| Formula | Space group | Case | Method | Result | expt. |
|---|---|---|---|---|---|
| CsCl-type nickel monoaluminide | - | - | r²SCAN | r2SCAN square-wire resistivity ρ (w = 8 nm, T = 300 K, any SOC correction included) 15.1 uOhm cm; Drude relaxation time at room temperature (r2SCAN, with any spin-orbit correction) 16.8 fs; r2SCAN Ziman electron-phonon resistivity at 77 K, SOC-corrected where applicable 0.76 uOhm cm; unscreened free-carrier plasma energy (r2SCAN meta-GGA, any SOC correction included) 7.30 eV; phonon-limited TCR at room temperature (r2SCAN, including any SOC correction) 0.373 % per K; r2SCAN electrical resistivity anisotropy ratio (max/min, including any SOC correction) 1.00 | - |
| silicon monoselenide | P2₁/c, No. 14 | temperature: 300 | r2SCAN+rVV10 | κL along c at room temperature (r2SCAN-BTE) 9.93 W m⁻¹ K⁻¹ | - |
| alpha-Bi2O3 | P21/c | - | HSEsol | average volume per atom 16.2 Å^3/atom | volume 16.51 Å³/atom (diffraction) |
| RbIn₃O₅ | Pnma, No. 62 | - | r²SCAN | ρ 6.19 g/cm^3; decomposition energy ΔEd (compound minus competing phases) -4 meV atom⁻¹; crystal binding energy relative to isolated atoms 4.27 eV/atom | - |
| KAg₃TeSe | P1̄, No. 2 | - | HSE | computed direct band gap 0.86 eV | - |
| Sr2SnO4 | Pbam | temperature: 300 | Boltzmann equation in r2SCAN | directionally averaged lattice thermal conductivity κL at room temperature from the r2SCAN phonon BTE 9.02 W m⁻¹ K⁻¹; r2SCAN phonon thermal conductivity κph in the direction of poorest heat conduction at room temperature 6.86 W m⁻¹ K⁻¹; highest-to-lowest directional ratio of lattice thermal conductivity κl at room temperature obtained by solving the BTE with r2SCAN force constants 1.74; mean relative spectral width of the phonon modes at room temperature from Boltzmann transport theory at the r²SCAN level 2.06 %; Wigner coherence term as a fraction of the total lattice thermal conductivity at room temperature (r2SCAN, Boltzmann transport) 3.34 % | - |
| FeRh₅Ga₄ | P4/mmm, No. 123 | - | r²SCAN | total magnetic moment per atom 0.00 Bohr magnetons per atom | - |
| ZnPdF₆ | R3̄, No. 148 | - | r²SCAN | ρ 4.91 g/cm^3; decomposition energy ΔEd (compound minus competing phases) -79 meV atom⁻¹; crystal binding energy relative to isolated atoms 3.26 eV/atom | density 4.9 g/cm³ (LiSbF6 type, X-ray) |
| CaCu₆Ge₂ | P4/mmm, No. 123 | - | linear response in r2SCAN | electron-phonon coupling strength 0.30 | - |
| Ag2MnGeTe4 | I-42m | - | Meep, on r2SCAN with the gap of HSE06 | 193 nm extinction ratio as a wire-grid polarizer 22.5 dB; wire-grid transmittance T at λ = 193 nm 29 % | - |
| AuAlTe₂ | Ibam, No. 72 | - | r2SCAN+rVV10 | formation energy -0.34 eV/atom | - |
| Ta11W5 | Pm | - | r²SCAN | energy width of the hyperbolic regime 0.00 eV; chroma C* 1; CIELAB lightness 76; CIELAB red–green component 0.00; colour coordinate b* 1; lowest plasma energy ħω_p over all polarisations 7.07 eV | - |